DFT results

When TbPd₄Cd₃ [Im3̄m, no. 229] is calculated with PBEsol, harmonic, the lowest zone-centre optic phonon wavenumber calculated with PBEsol (negative when imaginary) is -19 1/cm, the highest Γ-point phonon frequency without LO-TO splitting (PBEsol) is 172 1/cm, the lowest phonon frequency at cell-doubling q-points (PBEsol, negative if imaginary) is 17 1/cm, the GGA-PBEsol frequency of the leading phonon instability (negative, 0 if absent) is -19 1/cm and the ω_max (PBEsol phonons) is 172 1/cm.
When bixbyite Al₂O₃ is calculated with HSE06, the calculated E_g^dir is 7.40 eV, the crystal density is 3.88 g/cm3 and the energy above the convex hull of competing phases is 37 meV per atom. When Al2O3 (R-3c) is measured, the band gap is 8.8 eV. When Al2O3 (phase not stated) is measured, the density is 4 g/cm³ (fiber).
We ran r2SCAN on K₃Pd(CN)₃ [P6̄2m, no. 189] and found that its crystal density is 2.31 g/cm3, its energy above the convex hull of competing phases is 69 meV per atom and its cohesive energy is 4.77 eV per atom.
When SrAuIn [Pnma] is calculated with PBE, the average volume per atom is 27 Å³ per atom.